crystal, space group, system, experimental value, functional, remark, calculated band gap [eV]
cubic perovskite PbSnO3, "Pm-3m, No. 221", in the CaSnO3 lattice, "unstrained PbSnO3 (Fd-3m): band gap 2.8 eV (powder, UV-vis diffuse reflectance)", HSE06@PBE, -, 3.15
cubic ordered Mg0.5Cd0.5Sc2Se4, "F-43m, No. 216", -, -, DFT-PBE, -, 0.76
hexagonal Sr2TlAsI2, "P-6m2, No. 187", +2.25% biaxial strain parallel to (0001), -, DFT-HSE06, -, 0.88
InCu3O2, Cmme, -, -, HSEsol, -, 0.00
trigonal Se, -, "under biaxial strain of -3.6% in the (10-10) plane, other dimensions fixed", "unstrained Se (hexagonal selenium, P3121): band gap 1.8 eV (quoted experimental value)", HSE06@PBE, -, 0.81
monoclinic PdNiSi2, "P2_1/m, No. 11", -, -, PW91, -, 0.00
6H-SiC, "P6_3mc, No. 186", input structure: variant 2 in space group P63mc, "band gap 2.9 eV (6H, 300 K, indirect)", DFT-HSE06, -, 2.93
hexagonal CdZn2Te3, "P6_3mc, No. 186", -, -, revPBE, -, 0.73
PrOs4P12, Im-3, -, "band gap 0 eV (filled skutterudite, a metal, no gap)", DFT-PBEsol, -, 0.00
hexagonal Sr6GaN5, "P6_3/mcm, No. 193", +2% biaxial strain parallel to (0001), -, DFT-PBEsol, -, 0.30
monoclinic ordered Cd0.75Zn0.25Se, "P2_1, No. 4", +1% uniaxial deformation along [001], -, HSE06@PBE, -, 1.55
rhombohedral Ba2BiTaO6, "R-3, No. 148", -1.6% biaxial strain parallel to (0001), "Ba2BiTaO6 (R-3): band gap 3.2 eV (film, 40 nm, optical absorption)", B3LYP+D3(BJ)-ATM, -, 4.01
monoclinic Zr3CN2, "C2/m, No. 12", strained +1.8% in shear between [001] and [010], -, DFT-PBE, -, 0.00
gamma-GaSe, "R3m, No. 160", "under biaxial strain of +1.6% in the (0001) plane, other dimensions fixed", unstrained GaSe (R3m): band gap 2.0 eV, PBE+D3(BJ), -, 0.49
rhombohedral MnFeOS, "R3m, No. 160", -, -, DFT (LDA), -, 0.00
fluorite-type CoSi2, Fm-3m, at 5 GPa, -, DFT-r2SCAN, -, 0.00
PbSnTe2, R-3m, -, -, PBEsol0, -, 1.22
SrRuO3, Pnma, -2.4% biaxial strain in the (100) plane, "unstrained SrRuO3 (Pnma): band gap 0 eV (a metal, no gap)", DFT-PBE, -, 0.00
orthorhombic ordered In0.75Ga0.25P0.25As0.75, "Pmm2, No. 25", -0.75% uniaxial deformation along [100], -, DFT-PBEsol, -, 0.00
monoclinic ordered Sn0.25Ge0.75O2, "C2/m, No. 12", +0.5% uniaxial deformation along [001], -, RPBE, doubtful: the cell may not be fully relaxed, 1.49
orthorhombic W2MoO9, "Cmmm, No. 65", +1.5% uniaxial deformation along [010], -, HSE06@PBE, -, 1.81
seifertite (SiO2), -, -, "SiO2 (amorphous, fused silica): band gap 9.0 eV (298 K)", HSEsol, -, 7.68
In2AlGaO6, R3, -3% biaxial strain in the (0001) plane, -, GW (G₀W₀@PBE), -, 3.74
monoclinic ordered Sn0.75Ge0.25O, "Cm, No. 8", at 6 GPa, -, HSE06@PBE, -, 1.67